First-principles data

HSE06+D3 run on C2HgN2S2 (space group C2/m, #12), at 2 GPa finished: lattice constant a = 10.72 Å, lattice parameter b = 3.857 Å, unit-cell parameter c = 6.191 Å, D_calc = 4.114 g/cm³, nearest-neighbor distance averaged over all atoms = 1.481 Å, smallest first-neighbour distance of mercury = 2.422 Å [experiment: C2HgN2S2 (C2/m): a = 10.878, b = 4.042, c = 6.435 Å (single crystal, single-crystal diffraction, on the paper's own axes); C2HgN2S2 (C2/m) at ambient pressure: density 3.71 g/cm³]
r2SCAN run on VNiIrPt (space group Pmmm) finished: lattice constant a = 3.610 Å, lattice parameter b = 3.763 Å, unit-cell parameter c = 3.901 Å, D_calc = 15.57 g/cm³, nearest-neighbor distance averaged over all atoms = 2.607 Å